Computed values

r²SCAN+rVV10 run on rhombohedral KRe2N5 [R-3m, No. 166] finished: ΔEf = 0.07 eV/atom
r²SCAN run on AcTiO3 [Pm-3m] finished: net magnetization = 0.00 μ_B/atom
r²SCAN run on cubic Mn8Ni3Zn5 [Pm-3m, No. 221] finished: V/N = 13.4 Å³/atom
r²SCAN run on hexagonal Eu3Ni13B2 [P6/mmm, No. 191] finished: V/N = 12.9 Å³/atom
r²SCAN+D4 run on orthorhombic SiH3(NH2) [Cmc21, No. 36] finished: ΔEf = -0.21 eV/atom
r²SCAN run on cubic Ta3Mn8Al5 [Pm-3m, No. 221] finished: ΔEf = -0.24 eV/atom
GGA-PBE run on hexagonal Ba3Mn(CN)3 [P63/m, No. 176] finished: net magnetization = 0.00 μ_B/atom
the RPA on formation and cohesion (on PBEsol's orbitals) run on cubic ZrAl2 [Fd-3m, No. 227] (remark: from hcp Zr) finished: formation energy E_f at the RPA level = -0.56 eV/atom; vs lab value: ZrAl2 (C14 Laves, MgZn2 type (hP12), P63/mmc): formation enthalpy -168.9 kJ/mol (298 K, solution calorimetry in liquid Al)
r²SCAN run on rhombohedral Be3Ti7N9 [R3m, No. 160] finished: ρ = 4.84 g/cm3, formation energy with respect to competing phases = 42 meV/atom, cohesive energy = 6.30 eV/atom, N(EF) = 0.32 per eV per atom
r²SCAN run on orthorhombic MgPdP [Pnma, No. 62] finished: ρ = 5.72 g/cm3, formation energy with respect to competing phases = 61 meV/atom, cohesive energy = 3.71 eV/atom, N(EF) = 0.40 per eV per atom
GGA-PBE run on ZrSe2 [Pnnm] finished: ρ = 5.31 g/cm3, formation energy with respect to competing phases = 141 meV/atom, cohesive energy = 5.03 eV/atom, N(EF) = 0.00 per eV per atom; vs lab value: ZrSe2 (P-3m1): density 5.47 g/cm³, cohesive energy 5.09 eV per atom (heats of formation)
r²SCAN+rVV10 run on orthorhombic Cs2Ag2ZrTe4 [C222, No. 21] finished: ρ = 5.52 g/cm3, formation energy with respect to competing phases = -42 meV/atom, cohesive energy = 3.59 eV/atom
r²SCAN run on cubic OsReO6 [Fm-3m, No. 225] finished: ΔEf = -1.42 eV/atom
GGA-PBE run on FeTa3O6 [P63/mcm] finished: V/N = 12.0 Å³/atom
PBE+U fit to orders, Monte Carlo run on Cr2TiNbO8 [Imm2], transition: Curie finished: Curie temperature from energy mapping = 170 K
r²SCAN run on CoPdP [P4/nmm], (101) surface, no spin finished: work function φ = 4.71 eV